Simulation summary

Within DFT (r2SCAN), Mg₂N₄SiSn in I4̄2m, #121 (remark: without LO-TO splitting) is found to have a highest phonon wavenumber at q = 0 (without LO–TO splitting) of 783 1/cm.
Cu3N in Pm-3m (+0.8% biaxial strain in the (110) plane) was studied in DFT (PBEsol), where its volume per atom equals 13.5 Å^3/atom. Experimentally, unstrained Cu3N (Pm-3m) has a volume of 13.87 Å³/atom (diffraction).
Within PET-OMat-S (machine-learned potential), AsHgP in R3m, #160 (remark: doubtful: it relaxed to a cell whose proportions differ from the given one's by over 8%) is found to have a Hill-averaged shear modulus G_H of 10.12 GPa, a polycrystalline Young's modulus (Hill) of 24.92 GPa, an elastic modulus C11 of 74.68 GPa, an elastic modulus C12 of 15.61 GPa, an elastic modulus C13 of -0.21 GPa and an elastic modulus C33 of 12.18 GPa.
Al₃S₄SbSe₂ in Cm, #8 was studied in hybrid DFT (HSE06), where its volume per atom equals 26.6 Å^3/atom.
BaCuScTe₃ in P2₁/m, #11 was studied in r2SCAN+rVV10, where its volume per atom equals 30.2 Å^3/atom.
Cd7S4Te3 in R3m was studied in DFT (PBEsol), where its formation energy from the elements equals -0.49 eV atom⁻¹.
Within rVV10, InS₃Si in P3̄1m, #162 (remark: without LO-TO splitting) is found to have a highest phonon wavenumber at q = 0 (without LO–TO splitting) of 552 1/cm.
Ga₂S₃ in Imm2, #44 ((001) plane strained biaxially by +1%, remaining dimensions unchanged) was studied in DFT-LDA, where its elastic strain energy equals 0.926 meV atom⁻¹ and its avg. in-plane stress (+ = tension) equals 1.032 GPa.
BeCd₂S₃SeZn in Pm, #6 was studied in mBEEF, where its volume per atom equals 21.9 Å^3/atom.
Ba₂LaPt₃Sn₃ in R32, #155 was studied in PET-MAD-S 1.6 (machine-learned potential), where its formation energy from the elements equals -0.92 eV atom⁻¹.
ordered Ba₀.₅Sr₀.₅O₂ in Cmmm, #65 ((100) in-plane biaxial strain of +1%) was studied in DFT (r2SCAN) (remark: doubtful: two programs disagree under PBEsol), where its ε_s equals 20.4.
AsB₂Ga₂PSb₂ in C2, #5 was studied in PET-OMat-S+D3(BJ) (machine-learned potential), where its volume per atom equals 19.4 Å^3/atom.
Within DFT (r2SCAN), C₂NbSi in I4₁/amd, #141 is found to have a volume per atom of 10.0 Å^3/atom.
Within DFT (r2SCAN), GaInO₆SnSr in R3, #146 is found to have a volume per atom of 12.6 Å^3/atom.
H2As2ZrO6 in P-3m1 was studied in HSE06+BSE, where its binding energy E_b of the lowest-energy direct exciton equals 1.023 eV and its index of refraction at 589 nm (excitons included) equals 1.890.
Within DFT (r2SCAN), hcp Fe is found to have an a-axis length of 2.434 angstrom, a unit-cell parameter c of 3.845 angstrom, a D_calc of 9.402 g/cm³, a mean nearest-neighbour (NN) spacing of 2.381 angstrom, a shortest center-to-vertex distance in the Fe coordination polyhedron of 2.381 angstrom and a longest Fe bond length in the first coordination shell of 2.434 angstrom. In experiments on Fe (α bcc, Im-3m), the density is 7.9 g/cm³.
Within rVV10+U, MnO₈Sn₂Ti in Immm, #71 is found to have a net magnetization of 0.25 Bohr magnetons per atom.
ScSnTe in P4/nmm, #129 (at a pressure of 2 GPa) was studied in r2SCAN-L, where its volume per atom equals 24.6 Å^3/atom.
Within DFT (PBEsol), InS₃Sb in Pnma, #62 is found to have a computed band gap E_g of 1.26 eV.
Within r2SCAN+rVV10, CoLaY in Immm, #71 (under uniaxial strain of -0.8% in the [100] direction) is found to have a mean density of states in a window of roughly ±0.2 eV centred on E_F of 0.808 states/eV per atom, an elastic strain energy of 0.371 meV atom⁻¹ and a uniaxial normal stress (compression negative) of -0.625 GPa.
BCuTi in Cmcm, #63 was studied in DFT (r2SCAN), where its formation energy from the elements equals -0.64 eV atom⁻¹.
B19 PtV in Pmma, #51 (under uniaxial strain of +1.6% in the [010] direction) was studied in DFT (r2SCAN), where its volume per atom equals 14.1 Å^3/atom. As measured, unstrained PtV (P4/mmm) has a volume of 14.08 Å³/atom (diffraction).
Within hybrid DFT (HSE06), As₃Ga₃In₂Sb₂ in R3m, #160 (at the lattice parameters of In₂Ga₃P₃Sb₂) is found to have a computed band gap E_g of 0.00 eV.
Al₄NP₃ in P4̄m2, #115 was studied in SevenNet-l3i5+D3(BJ) (machine-learned potential), where its formation energy from the elements equals -0.67 eV atom⁻¹.